Within mTASK, a germanium dopant on a silicon site in Cu<sub>2</sub>MgSiSe<sub>4</sub> (I-42m) (substitution level 1/4) is found to have a calculated widest gap near the Fermi level of 1.312 eV and a calculated gap between filled and empty levels of 1.312 eV. Within HSE06, NbTlBa<sub>2</sub>O<sub>6</sub> (R-3) is found to have a calculated widest gap near the Fermi level of 3.701 eV and a calculated gap between filled and empty levels of 3.701 eV. A neutral astatine vacancy in Ca<sub>2</sub>SbAt (R-3m) (calculated in a cell of 28 atoms) was studied in PBEsol, where its calculated widest gap near the Fermi level equals 0.398 eV and its calculated gap between filled and empty levels equals 0.107 eV. Within BEEF-vdW, a zinc dopant on a silver site in a sheet of HfAg<sub>2</sub>Cl<sub>6</sub> (substitution level 1/8) is found to have a calculated widest gap near the Fermi level of 2.306 eV and a calculated gap between filled and empty levels of 0.053 eV. Within HSE06, a neutral tellurium vacancy (next to 4 Cd) in Hg<sub>2</sub>Cd<sub>3</sub>Se<sub>2</sub>Te<sub>3</sub> (Cm) (calculated in a cell of 30 atoms) is found to have a calculated widest gap near the Fermi level of 1.416 eV and a calculated gap between filled and empty levels of 1.416 eV. Within mBEEF, hexagonal LiO is found to have a calculated widest gap near the Fermi level of 3.047 eV and a calculated gap between filled and empty levels of 3.047 eV. Experimentally, it has an optical gap of 3.0 eV (powder, 295 K, UV/Vis diffuse reflectance). Within DD-PBE0, a neutral oxygen vacancy in TaLaCa<sub>2</sub>O<sub>6</sub> (R-3) (calculated in a cell of 30 atoms) is found to have a calculated widest gap near the Fermi level of 3.549 eV and a calculated gap between filled and empty levels of 2.158 eV. Within PBEsol, HfBa<sub>6</sub>O<sub>8</sub> (Fm-3m) is found to have a calculated widest gap near the Fermi level of 2.559 eV and a calculated gap between filled and empty levels of 2.559 eV. An oxygen dopant on a fluorine site in RhFrF<sub>6</sub> (R-3) (substitution level 1/18) was studied in HISS (remark: doubtful), where its calculated widest gap near the Fermi level equals 2.662 eV. A carbon dopant on an oxygen site (site 1 of 3) in SnSr<sub>2</sub>O<sub>4</sub> (P4<sub>2</sub>/ncm) (substitution level 1/16) was studied in WC, where its calculated widest gap near the Fermi level equals 0.391 eV and its calculated gap between filled and empty levels equals 0.391 eV. When undoped SnSr2O4 (Cmce) is measured, the optical gap is 4.6 eV (roughly, at an unstated temperature, by optical absorption). Within HSE06, rock salt MgO is found to have a calculated widest gap near the Fermi level of 6.564 eV and a calculated gap between filled and empty levels of 6.564 eV. In the lab, MgO (Fm-3m) shows a band gap of 7.8 eV. A cadmium dopant on a thallium site in TlRbI<sub>2</sub> (R-3m) (substitution level 1/7) was studied in mBEEF, where its calculated widest gap near the Fermi level equals 1.686 eV and its calculated gap between filled and empty levels equals 0.804 eV. Within HSE06, an aluminum dopant on an indium site in ordered In<sub>0.25</sub>Ga<sub>0.75</sub>As (Pmm2) (substitution level 1/4) is found to have a calculated widest gap near the Fermi level of 1.144 eV and a calculated gap between filled and empty levels of 1.144 eV. In the lab, In0.25Ga0.75As (alloy, F-43m) shows a band gap of 1.18 eV (film, strained on GaAs, optical measurement). Within HSE06, a bismuth dopant on a tellurium site in ordered CdSe<sub>0.75</sub>Te<sub>0.25</sub> (Pc) (substitution level 1/4) (remark: doubtful: a hybrid seldom loses a moment, so this one has probably kept a false state from its start) is found to have a calculated widest gap near the Fermi level of 0.476 eV, a calculated gap between filled and empty levels of 0.000 eV, a net spin moment of the cell of 0.000 μB and a largest spin moment on one atom of 0.000 μB. Within HSE06, EuBrI (Pnma) is found to have a calculated widest gap near the Fermi level of 2.911 eV, a calculated gap between filled and empty levels of 2.911 eV and a largest spin moment on one atom of 6.966 μB. Within HSEsol, a tellurium dopant on a selenium site (site 2 of 5) in ordered Hg<sub>0.4</sub>Zn<sub>0.6</sub>Se (Cm) (substitution level 1/15) is found to have a calculated widest gap near the Fermi level of 1.093 eV and a calculated gap between filled and empty levels of 1.093 eV.